Computed values

With HSE, we obtain for a thin film exposing the (100) face of Au5SrZn (about 11 Å thick, with Pt for the outermost Au) (remark: doubtful) a density of states within about 0.2 eV of the Fermi level of 0.242 states/eV per atom.

Calculations on a neutral Mo vacancy (site 1 of 2) in Ta3Nb2Mo2P7 (space group P3m1) (42-atom cell, from the pure elements) with GGA-PBEsol yield a formation energy of 3.40 eV.

Calculations on Mn4OsSi (space group P2/m) with HSEsol yield a calculated band gap of 0.00 eV.

With r²SCAN, we obtain for the (110) surface of CSiV3 (space group Cmcm) (8.6 Å film) a surface energy of 3.05 J/m².

Calculations on a free-standing 2D crystal of Cl4ORuTl (space group C2/m) (2 layers) with optPBE-vdW yield a density of states within about 0.2 eV of the Fermi level of 0.415 states/eV per atom.

Calculations on a neutral S antisite on the In site in C2InSSc4 (space group P-6m2) (32-atom cell, from the pure elements) with r²SCAN yield a formation energy of -1.22 eV.

Calculations on a free-standing 2D crystal of O8W2Zr (space group P-3m1) (2 layers) with rVV10 yield a cleavage energy of 0.56 J/m².

Calculations on Ca substituting for Y in YMnNi4 (space group F-43m) (1 in 4) with r2SCAN+rVV10 yield a density of states within about 0.4 eV of the Fermi level of 0.720 states/eV per atom, a spin polarisation near the Fermi level of -53.67 %, a net spin moment of the cell of 23.39 μB and a largest spin moment on one atom of 4.216 μB.

Calculations on the (11-20) surface of BiISr2 (space group R-3m) (9.7 Å film) with r²SCAN yield an ionization energy of 3.72 eV.

With DFT-LDA, we obtain for a neutral Si antisite on the Ge site in GeSi7 (space group Pmma) (32-atom cell, Si-rich) (remark: doubtful: it includes the strain energy of another functional's geometry) a formation energy of 0.04 eV.

With RS-DDH, we obtain for ilmenite NiO3Ti (space group R-3) (remark: not the ground state) a calculated widest gap near the Fermi level of 3.341 eV, a calculated gap between filled and empty levels of 3.341 eV and a largest spin moment on one atom of 1.697 μB. Experiment gives it an ordered moment of 2.25 μB (for Ni).

Calculations on Ca2Se3SiTe (space group Amm2) with GGA-PBEsol yield a volume of 27.5 Å³ per atom.

With mBEEF, we obtain for a neutral Pt vacancy in GaPtV (space group Cmcm) (24-atom cell) a density of states within about 0.4 eV of the Fermi level of 0.612 states/eV per atom, a net spin moment of the cell of 0.000 μB and a largest spin moment on one atom of 2.138 μB.

Calculations on Nb2NiS4SeTe (space group P-1) with PET-OMat-S (machine-learned potential) (remark: doubtful: it includes the strain energy of another functional's geometry) yield a formation energy of -0.71 eV per atom.

With SevenNet-l3i5 (machine-learned potential), we obtain for Sn incorporated on the Si sublattice (5-fold site) in PdSi3Sr (space group I4mm) (1 in 27) a substitution energy of 0.24 eV.

Calculations on a neutral Ir antisite on the Ru site in IrMgRuTa (space group F-43m) (32-atom cell, from the pure elements) with GGA-PBEsol (remark: doubtful: it includes the strain energy of another functional's geometry) yield a formation energy of -0.07 eV.